Benchmark for double perovskite Ba2MnReO6

Curie temperature: calculated: DFT-r2SCAN 240 K | expt.: 110 K; 105 K (B-site ordered perovskite)
Lattice constant a: calculated: PBE+U 8.259 Å | expt.: 8.181 Å; 8.187 Å (rock-salt-ordered double perovskite)
Net moment: calculated: PBE+U 0.4 μB/atom; DFT-PBE 0.399 μB/atom; r2SCAN+U 0.4 μB/atom; DFT-r2SCAN 0.4 μB/atom | expt.: 0.391 μB (saturation moment per atom)